| crystal | symmetry | case | method | remark | result | experimental value |
|---|---|---|---|---|---|---|
| orthorhombic Na4TlI5(0 0 1) surface | Immm, no. 71 | 11.5 Å thick layer | WC | doubtful: it includes the strain energy of another functional's geometry | γ_surf 0.3 J m-2 | - |
| orthorhombic Ta13Cr3 | Amm2, no. 38 | neutral tantalum vacancy (V_Ta) (site 3 of 7), 32-atom simulation cell, Ta-rich chemical potentials | vdW-DF2 | doubtful: it includes the strain energy of another functional's geometry | formation enthalpy 2.1 eV | - |
| α-B(10-11) surface | R-3m, no. 166 | 8.0 Å thick layer | LDA | - | work function Φ 5.0 eV | B (phase not stated): work function = 4.5 eV (photoelectric) |
| trigonal RbIrPoO6(11-20) surface | P312, no. 149 | 5.5 Å thick layer | HSE06 | doubtful: the cell may not be fully relaxed | largest single-site spin moment (m_max) 0.636 μB | - |
| orthorhombic TaSn2 | Fddd, no. 70 | - | r²SCAN | - | volume 22 Å³/atom | volume = 22.04 Å³/atom (diffraction) |
| tetragonal Y5Pd4In | P4/mmm, no. 123 | strontium replacing yttrium (Sr_Y) (14-fold site), 1 of 20 replaced | r²SCAN | doubtful | substitution energy E_sub 0.6 eV | - |
| trigonal Ca2H3Br(10-10) surface | P-3m1, no. 164 | 10.0 Å thick layer | HISS | - | calculated bandgap 2.9 eV | - |
| SiTe2 | - | Sn substituting for Si in a sheet, 1 in 8 | GGA-PBEsol | - | substitution energy E_sub 0.0 eV | - |
| Rb3K2CuSb2 | R-3m | Ra substituting for Rb (next to 3 Cu, 4 K, 4 Rb and 3 Sb), 1 in 12 | LDA | doubtful: it includes the strain energy of another functional's geometry | substitution energy E_sub 0.4 eV | - |
| thortveitite-type In2Si2O7 | - | platinum replacing indium (Pt_In), 1 of 6 replaced | HSE06 | - | calculated largest Eg near the Fermi energy 2.776 eV; calculated highest occupied to lowest unoccupied eigenvalue gap 2.776 eV; total spin magnetic moment of the cell 1 μB; largest single-site spin moment (m_max) 0.617 μB | - |
| triclinic Ga7N2P2As3 | P1, no. 1 | - | DD-RSH-CAM | - | calculated largest Eg near the Fermi energy 1.128 eV; calculated highest occupied to lowest unoccupied eigenvalue gap 1.128 eV | - |
| hexagonal Sc4ZnC2Bi | P-6m2, no. 187 | hafnium replacing scandium (Hf_Sc) (site 2 of 2), 1 of 16 replaced | HSE06 | - | average DOS within approximately ±0.4 eV of the Fermi level 0.391 states/eV per atom | - |
| pyrite-type PtN2 | - | tungsten replacing platinum (W_Pt), 1 of 8 replaced | r2SCAN-L | - | total spin magnetic moment of the cell 2.061 μB; largest single-site spin moment (m_max) 1.543 μB | - |
| cubic Ta3TiRu4 | Im-3m, no. 229 | - | SevenNet-0 (machine-learned potential) | - | K0 242 GPa | - |
| HfZr3Mo4Si4 | Pm | - | SevenNet-l3i5 (machine-learned potential) | - | K0 156 GPa | - |
| rhombohedral CaSnO3 | R-3, no. 148 | silver replacing calcium (Ag_Ca), 1 of 8 replaced | HSE06 | - | calculated largest Eg near the Fermi energy 2.548 eV; calculated highest occupied to lowest unoccupied eigenvalue gap 1.105 eV; total spin magnetic moment of the cell 1 μB; largest single-site spin moment (m_max) 0.479 μB | undoped CaSnO3 (R-3): band gap = 4.4 eV (powder, optical absorption) |